Volume: calculated and measured

La5V3O7Se6 (Pmmn): expt.: 17.71 Å³/atom (293 K, diffraction) | calculated: r2SCAN 17.89 Å³/atom
C24H8 (Cmc21): expt.: 12.82 Å³/atom (156 K, diffraction) | calculated: r²SCAN+rVV10 12.36 Å³/atom
β-Ga2O3: expt.: 10.44 Å³/atom (273 K, diffraction) | calculated: optB88-vdW 10.84 Å³/atom; r²SCAN+rVV10 10.42 Å³/atom; AM05 10.63 Å³/atom; PBE0 10.52 Å³/atom; LDA 10.32 Å³/atom; r2SCAN 10.5 Å³/atom; PBE 10.97 Å³/atom; PBEsol 10.58 Å³/atom
P4N4F8 (P21/c): expt.: 15.58 Å³/atom (diffraction) | calculated: r²SCAN+rVV10 13.37 Å³/atom
C4H6F4O2 (P21/c): expt.: 9.04 Å³/atom (200 K, diffraction) | calculated: r²SCAN+rVV10 8.39 Å³/atom
C5H12BrNO (P21/m): expt.: 10.03 Å³/atom (293 K, diffraction) | calculated: r²SCAN+rVV10 9.49 Å³/atom
Ba3AlF9 (Pnma): expt.: 16.03 Å³/atom (diffraction) | calculated: r2SCAN 15.93 Å³/atom
Co(HCO2)2·2H2O (P21/c): expt.: 9.44 Å³/atom (100 K, diffraction) | calculated: r²SCAN+U+rVV10 9.19 Å³/atom; r²SCAN+U 9.42 Å³/atom
C20H8CoN6S8 (P-1): expt.: 14.08 Å³/atom (253 K, diffraction) | calculated: r²SCAN+rVV10 13.47 Å³/atom
tetragonal PtS: expt.: 18.36 Å³/atom (diffraction) | calculated: HSE06 18.62 Å³/atom; SCAN+rVV10 18.06 Å³/atom; LDA 17.91 Å³/atom; RPBE 19.49 Å³/atom; BEEF-vdW 19.29 Å³/atom; PBE0 18.64 Å³/atom; r2SCAN 18.67 Å³/atom; PBEsol 18.3 Å³/atom
Cu3(PO4)2·H2O (C2/c): expt.: 10.33 Å³/atom (diffraction) | calculated: r²SCAN+U 10.16 Å³/atom; r2SCAN 10.15 Å³/atom
glaserite-type K3HoV2O8: expt.: 16.03 Å³/atom (293 K, diffraction) | calculated: r2SCAN 16.17 Å³/atom; PBE+U 17.09 Å³/atom